## C4Cs2KPt2Rb (Cm), -3% biaxial strain in the (010) plane
r²SCAN results
mean atomic volume: 26.4 Å³ per atom

## CoNiZnZr (F-43m), -0.5% uniaxial strain along [111]
PET-OMat-S (machine-learned potential) results
remark: without LO-TO splitting
highest optical phonon frequency at Γ: 224 cm^-1

## SSeTe2Ti2 (Pm)
r²SCAN+rVV10 results
minimum optical phonon frequency ω_min at the Γ point (imaginary modes negative): 91.39 cm^-1

## RbBaHgSb (F-43m)
PET-MAD-S 1.6+D3(BJ) (machine-learned potential) results
Voigt–Reuss–Hill shear modulus: 14.74 GPa
E_VRH: 36.99 GPa
second-order elastic constant C11: 39.06 GPa
second-order elastic constant C12: 18.25 GPa
second-order elastic constant C44: 18.60 GPa
Poisson's ratio (Voigt–Reuss–Hill average): 0.255

## magnesia (MgO) (I4/m)
HSE results
calculated energy gap: 4.90 eV
measured: MgO (Fm-3m): band gap = 7.8 eV

## P2SrTl2 (C2/m)
r²SCAN results
mean atomic volume: 27.9 Å³ per atom

## BaPbWO6 (P312)
r²SCAN results
calculated min. direct gap: 1.805 eV

## InB2AlN4 (I-4)
MACE-MPA-0+D3(BJ) (machine-learned potential) results
mean atomic volume: 8.7 Å³ per atom

## ScW4Zr (F-43m), -2.25% biaxial strain in the (111) plane
vdW-DF3-opt2 results
mean atomic volume: 17.8 Å³ per atom

## L12 AgPt3, +2% uniaxial strain along [110], other dimensions held
EAM (force field) results
strain-induced change in total energy: 6.078 meV/atom
uniaxial stress (+ tensile, − compressive): 6.099 GPa

## MgPtSn (F-43m)
HSE results
density of states within about 0.2 eV of the Fermi energy: 0.365 states/eV per atom
average vF: 11.37 10⁵ m/s
Voigt–Reuss–Hill shear modulus: 34.41 GPa
E_VRH: 92.66 GPa
second-order elastic constant C11: 144.4 GPa
second-order elastic constant C12: 78.66 GPa

## BCNbTaW2 (P1)
r²SCAN+D3(BJ)-ATM results
density of states within about 0.4 eV of the Fermi energy: 0.359 states/eV per atom
excess enthalpy over a mechanical mixture of Pm TaNbW2C2 and Pm TaNbW2B2: -17.72 meV/atom

## As3Ga4In3P4 (R3m)
HSE12s results
effective mass of electrons: 0.08 m0

## H2I2OPb2S (Cm)
DSH results
calculated min. direct gap: 3.193 eV

## Ba2AlIn3O8 (P3)
TASK results
calculated energy gap: 3.28 eV

## AuCuPd2 (P4/mmm)
r²SCAN+D3(BJ) results
density of states within about 0.2 eV of the Fermi energy: 0.585 states/eV per atom
average vF: 5.038 10⁵ m/s